δ-Ti3Hg: calculated and measured properties

### Volume
| source | value | notes |
|---|---|---|
| r2SCAN+rVV10 | 17.8 Å³/atom | calculated |
| r²SCAN | 18 Å³/atom | calculated |
| experiment | 18.07 Å³/atom | diffraction |